Hole carriers in triclinic C10H12O14Y2 (P-1, no. 2) was studied in r2SCAN + spin-orbit coupling (remark: The holes are so heavy that they may hop rather than move in bands, which the calculation assumes), where its absolute Seebeck coefficient S(T = 600 K) at doping level N = 1e+18 cm⁻³ equals 725 μV K⁻¹, its absolute Seebeck coefficient S(T = 600 K) at doping level N = 1e+19 cm⁻³ equals 527 μV K⁻¹, its absolute Seebeck coefficient S(T = 600 K) at doping level N = 1e+20 cm⁻³ equals 328 μV K⁻¹ and its absolute Seebeck coefficient S(T = 600 K) at doping level N = 1e+21 cm⁻³ equals 125 μV K⁻¹.
cubic AgFeCr4Se8 (F-43m, no. 216) (at 600 K) was studied in r2SCAN, where its lattice heat conductivity equals 2.6 W/(m·K), its κ_lat without phonon-isotope scattering equals 2.6 W/(m·K), its lattice thermal conductivity κ_L for 100 nm grains equals 1.6 W/(m·K), its phonon thermal diffusivity equals 1.3 mm²/s, its constant-volume heat capacity equals 1.92 MJ/(m³ K) and its anharmonic phonon linewidth as a percentage of phonon frequency (weighted by heat capacity) equals 2.4.
Within r2SCAN, monoclinic La2ScAlO6 (P2_1/c, no. 14) (at 300 K) is found to have a phonon frequency below which 50% of the heat is carried for a grain size of 100 nm of 87 cm⁻¹ and a phonon frequency below which 90% of the heat is carried for a grain size of 100 nm of 407 cm⁻¹.
Within r2SCAN+rVV10, tetragonal AgInSnSe4 (I-4, no. 82) is found to have a F_vib(50 K) of 23 meV atom⁻¹, a F_vib(100 K) of 16 meV atom⁻¹, a F_vib(200 K) of -11 meV atom⁻¹, a F_vib(298 K) of -50 meV atom⁻¹, a F_vib(600 K) of -211 meV atom⁻¹ and a F_vib(1000 K) of -485 meV atom⁻¹.
Conduction electrons in monoclinic BaZrGe2O7 (C2, no. 5) was studied in r2SCAN + spin-orbit coupling, where its maximum S²σ/τ at 300 K equals 3.3 ×10¹⁰ W/(m K² s), its maximum S²σ/τ at 600 K equals 8.2 ×10¹⁰ W/(m K² s) and its maximum S²σ/τ at 900 K equals 14 ×10¹⁰ W/(m K² s).
Electrons in weberite-type La3TaO7 (Cmcm) was studied in HSE06 + spin-orbit coupling, where its absolute Seebeck coefficient S(T = 600 K) at doping level N = 1e+18 cm⁻³ equals -693 μV K⁻¹, its absolute Seebeck coefficient S(T = 600 K) at doping level N = 1e+19 cm⁻³ equals -495 μV K⁻¹, its absolute Seebeck coefficient S(T = 600 K) at doping level N = 1e+20 cm⁻³ equals -298 μV K⁻¹ and its absolute Seebeck coefficient S(T = 600 K) at doping level N = 1e+21 cm⁻³ equals -111 μV K⁻¹.
monoclinic Y2MgTe4 (C2/m, no. 12) was studied in r2SCAN + spin-orbit coupling (remark: The undoped crystal's own electrons and holes change the coefficient by 10 μV/K or more up to 10¹⁸ per cm³ at 900 K, and the second set's often at heavier doping and lower temperature too. Those values hang on the gap, and on giving electrons and holes the same relaxation time. r2SCAN usually makes a gap too narrow. HSE06 gives these bands a gap of 1.25 eV), where its intrinsic Seebeck coefficient along the direction of highest electrical conductivity at 600 K equals -401 μV K⁻¹, its intrinsic Seebeck coefficient along the direction of highest electrical conductivity at 900 K equals -278 μV K⁻¹, its thermopower S at 600 K (undoped, direction of second-highest electrical conductivity) equals 10 μV K⁻¹, its thermopower S at 900 K (undoped, direction of second-highest electrical conductivity) equals 7 μV K⁻¹, its S (undoped, third-best conducting axis, 600 K) equals 706 μV K⁻¹ and its S (undoped, third-best conducting axis, 900 K) equals 553 μV K⁻¹.
Within r2SCAN, CsCl-type RhZn is found to have a critical temperature T_c (Coulomb pseudopotential μ* = 0.10) of 0.00 K and a critical temperature T_c (Coulomb pseudopotential μ* = 0.16) of 0.00 K.
tetragonal ordered ZnSe0.5S0.5 (P-4m2, no. 115) was studied in r2SCAN, where its electron-phonon contribution to the band gap temperature coefficient at 300 K (fixed lattice) equals -0.38 meV/K, its fixed-lattice el-ph contribution to ΔE_g(ZPR) equals -78 meV and its vibrational correction to the static bandgap at 300 K without lattice expansion equals -156 meV.
Li3AlSiO5 (Pna21) was studied in r2SCAN, where its high-frequency relative permittivity equals 2.60, its ionic dielectric constant equals 3.33, its index of refraction (n) equals 1.61, its birefringence Δn equals 0.019, its electronic zero-frequency reflectivity R(0) equals 0.055 and its high-frequency polarizability α_∞ equals 8.17 Å³ per formula unit.
Within HSE06 + spin-orbit coupling, hole carriers in tetragonal Sr4Al6MoO16 (I-4m2, no. 119) is found to have an absolute Seebeck coefficient S(T = 600 K) at doping level N = 1e+18 cm⁻³ of 659 μV K⁻¹, an absolute Seebeck coefficient S(T = 600 K) at doping level N = 1e+19 cm⁻³ of 461 μV K⁻¹, an absolute Seebeck coefficient S(T = 600 K) at doping level N = 1e+20 cm⁻³ of 266 μV K⁻¹ and an absolute Seebeck coefficient S(T = 600 K) at doping level N = 1e+21 cm⁻³ of 93 μV K⁻¹.
Within r2SCAN, triclinic K2H7P3O9 (P-1, no. 2) is found to have a mean force-constant self-term for K of 38 N/m, a mean force-constant self-term for H of 175 N/m, a mean force-constant self-term for P of 999 N/m and a mean force-constant self-term for O of 390 N/m.
Within r2SCAN + spin-orbit coupling, BaAuSe3 (P21/m) (remark: The undoped crystal's own electrons and holes change the coefficient by 10 μV/K or more up to 10²¹ per cm³ at 300 K, up to 10²¹ at 600 K and up to 10²¹ at 900 K, and the second set's often at heavier doping and lower temperature too. Those values, of which some even have their sign reversed, hang on the overlap, and on giving electrons and holes the same relaxation time. r2SCAN can close a real gap. HSE06 gives these bands no gap) is found to have an intrinsic charge-carrier density (n_i, 300 K) of 2.7e+21 cm⁻³, an intrinsic charge-carrier density (n_i, 600 K) of 2.8e+21 cm⁻³ and an intrinsic charge-carrier density (n_i, 900 K) of 2.8e+21 cm⁻³.
Within r2SCAN, orthorhombic Sr2ZnSnO5 (Cmc2_1, no. 36) is found to have a largest squared electromechanical coupling factor for thickness-shear vibration of 13.2 %, a highest e_31,f under substrate clamping of 1.13 C/m2 and a maximum harvesting FOM (e_31,f)²/(ε_0ε_r) of 8.8 GPa.
rhombohedral Bi2Ge3Te6 (R3m, no. 160) was studied in r2SCAN + spin-orbit coupling (remark: The undoped crystal's own electrons and holes change the coefficient by 10 μV/K or more up to 10²⁰ per cm³ at 300 K, up to 10²⁰ at 600 K and up to 10²⁰ at 900 K, and the second set's often at heavier doping and lower temperature too. Those values, of which some even have their sign reversed, hang on the overlap, and on giving electrons and holes the same relaxation time. r2SCAN can close a real gap. HSE06 gives these bands no gap), where its ratio of a-axis electrical conductivity to relaxation time at 300 K without doping equals 13 ×10¹⁸ per Ω m s, its ratio of a-axis electrical conductivity to relaxation time at 600 K without doping equals 21 ×10¹⁸ per Ω m s and its ratio of a-axis electrical conductivity to relaxation time at 900 K without doping equals 27 ×10¹⁸ per Ω m s.
Within r2SCAN + spin-orbit coupling, conduction electrons in monoclinic Bi2P4O13 (C2/c, no. 15) is found to have an absolute Seebeck coefficient S(T = 900 K) at doping level N = 1e+18 cm⁻³ of -755 μV K⁻¹, an absolute Seebeck coefficient S(T = 900 K) at doping level N = 1e+19 cm⁻³ of -556 μV K⁻¹, an absolute Seebeck coefficient S(T = 900 K) at doping level N = 1e+20 cm⁻³ of -358 μV K⁻¹ and an absolute Seebeck coefficient S(T = 900 K) at doping level N = 1e+21 cm⁻³ of -162 μV K⁻¹.
tetragonal Ca3SnTe4 (P4/mmm, no. 123) was studied in r2SCAN+rVV10, where its shortest Ca–Te bond length equals 3.17 angstrom and its shortest Sn–Te bond length equals 3.17 angstrom.
hexagonal Ti3Ir2Ga3 (P-62m, no. 189) was studied in PBEsol + spin-orbit coupling, where its plasma frequency equals 2.1 eV, its root mean square electron velocity on the Fermi surface equals 0.29 ×10⁶ m/s, its N(E_F) for both spins equals 0.31 per eV per atom, its electron-phonon interaction constant λ_el-ph equals 0.32, its electron-phonon coupling parameter for transport equals 0.37 and its phonon energy at which the cumulative transport electron-phonon coupling reaches half its total equals 18 meV.
Within r2SCAN, monoclinic Na5AmO6 (C2/m, no. 12) is found to have a phonon cutoff frequency of 672 cm⁻¹, a maximum ω_LO(Γ) of 672 cm⁻¹, a phonon band center of 297 cm⁻¹, a Debye temperature from the first moment of the phonon density of states of 570 K, a maximum phonon gap width Δω_max of 37 cm⁻¹ and an energy of zero-point lattice vibrations of 55.3 meV atom⁻¹.
Within r2SCAN+rVV10, monoclinic CsKSiSeS2 (C2/m, no. 12) is found to have a Cs root mean square displacement (1D RMSD) at 0 K of 0.051 angstrom, a K root mean square displacement (1D RMSD) at 0 K of 0.070 angstrom, a Si root mean square displacement (1D RMSD) at 0 K of 0.053 angstrom, a Se root mean square displacement (1D RMSD) at 0 K of 0.054 angstrom and a S root mean square displacement (1D RMSD) at 0 K of 0.061 angstrom.
Within r2SCAN, NiPd3Si4 (P21/m) is found to have a r.m.s. amplitude of vibration of silicon parallel to the a axis at 298 K of 0.077 angstrom, an rms vibrational amplitude of Si in the b direction at 298 K of 0.077 angstrom and a √⟨u_c²⟩ of Si at 298 K of 0.077 angstrom.
Within HSE06, monoclinic La6Ti2O5S8 (P2_1/m, no. 11) is found to have a high-frequency relative permittivity of 6.15, an index of refraction (n) of 2.48, a birefringence Δn of 0.047, an electronic zero-frequency reflectivity R(0) of 0.181 and a high-frequency polarizability α_∞ of 63.2 Å³ per formula unit.
Within r2SCAN + spin-orbit coupling, hole carriers in epsilon-cobalt monosilicide (remark: The undoped crystal's own electrons and holes change the coefficient by 10 μV/K or more up to 10²¹ per cm³ at 300 K, up to 10²¹ at 600 K and up to 10²¹ at 900 K, and the second set's often at heavier doping and lower temperature too. Those values, of which some even have their sign reversed, hang on the overlap, and on giving electrons and holes the same relaxation time. HSE06 gives these bands no gap) is found to have an absolute Seebeck coefficient S(T = 900 K) at doping level N = 1e+18 cm⁻³ of -33 μV K⁻¹, an absolute Seebeck coefficient S(T = 900 K) at doping level N = 1e+19 cm⁻³ of -32 μV K⁻¹, an absolute Seebeck coefficient S(T = 900 K) at doping level N = 1e+20 cm⁻³ of -28 μV K⁻¹ and an absolute Seebeck coefficient S(T = 900 K) at doping level N = 1e+21 cm⁻³ of 16 μV K⁻¹.
monoclinic SnSi2S6 (C2/c, no. 15) was studied in r2SCAN, where its constant-volume specific heat capacity at 298 K equals 0.517 J/g·K.
Within r2SCAN, tetragonal HfZrON2 (I4mm, no. 107) is found to have a frequency of the most intense Raman mode of 653 cm⁻¹, a strongest Raman peak area as % of total spectral area of 39, a Raman efficiency dS/dΩ of the most intense line of 370 ×10⁻⁹ per cm per sr, a total Raman scattering efficiency of 940 ×10⁻⁹ per cm per sr and an average ion-clamped dielectric constant of 5.12.
When KNaEuTaO5 (P4/nmm) is measured, the volume is 14.78 Å³/atom (294 K, diffraction). Within r2SCAN, KNaEuTaO5 (P4/nmm) is found to have a V/N of 14.7 Å³ per atom.
monoclinic Ba2Mg2As2O (C2/m, no. 12) (at 300 K) was studied in r2SCAN, where its 3rd-order/2nd-order force ratio in percent for thermal displacements with classical statistics equals 18, its four-phonon scattering as a percentage of all scattering of heat-carrying phonons equals 18 and its percentage of lattice thermal conductivity from wave-like tunnelling equals 6.
Within r2SCAN+rVV10, orthorhombic YZnInSe3 (Cmcm, no. 63) is found to have a heat of formation of -1.24 eV/atom.
monoclinic Ba2P7I (P2_1/m, no. 11) was studied in r2SCAN and r2SCAN+rVV10, where its high-frequency relative permittivity equals 6.41, its ionic dielectric constant equals 4.72, its index of refraction (n) equals 2.53, its birefringence Δn equals 0.050, its electronic zero-frequency reflectivity R(0) equals 0.188 and its high-frequency polarizability α_∞ equals 40.8 Å³ per formula unit.
Within r2SCAN, orthorhombic Na3NpO4 (Fmmm, no. 69) is found to have a constant-volume specific heat capacity at 298 K of 0.456 J/g·K.
Within HSE06 + spin-orbit coupling, conduction electrons in monoclinic Bi3AsS3 (P2_1/m, no. 11) is found to have a maximum S²σ/τ at 300 K of 7.8 ×10¹⁰ W/(m K² s), a maximum S²σ/τ at 600 K of 24 ×10¹⁰ W/(m K² s) and a maximum S²σ/τ at 900 K of 43 ×10¹⁰ W/(m K² s).
A15 Nb3Rh (at 300 K) was studied in r2SCAN, where its wavenumber below which vibrational modes carry 50% of the heat current equals 114 cm⁻¹ and its wavenumber below which vibrational modes carry 90% of the heat current equals 193 cm⁻¹.